DFT results

compound; space group; functional; volume [Å³/atom]; lab value
CaCo2CuF8; Cmmm, orthorhombic; r2SCAN+U; 12.7; -
Ge2IrZr; Immm, orthorhombic; r²SCAN; 17.7; -
Rh4PtZn2Ga; P4/mmm; r²SCAN; 13.8; -
La8P3SbTe4; R-3m, rhombohedral; r2SCAN+rVV10; 31.5; -
AlNi2; Pnma, orthorhombic; r²SCAN; 11.3; -
Li2MoO6Te; P21/c, monoclinic; r²SCAN; 12.2; volume = 12.17 Å³/atom (293 K, diffraction)
PuNiAsN; P4/nmm; r²SCAN; 15.4; -
AsF6Fr2Rb; Fm-3m, cubic; r²SCAN; 21.4; -
Cs2PbPuO6; C2/m; r²SCAN; 17.7; -
Ni2Y3Zn; P4/mmm, tetragonal; r²SCAN; 20.2; -
MgH4S2I2; Cmm2; r2SCAN+rVV10; 20.8; -
ClF2Gd; Cmcm, orthorhombic; r²SCAN; 16.4; -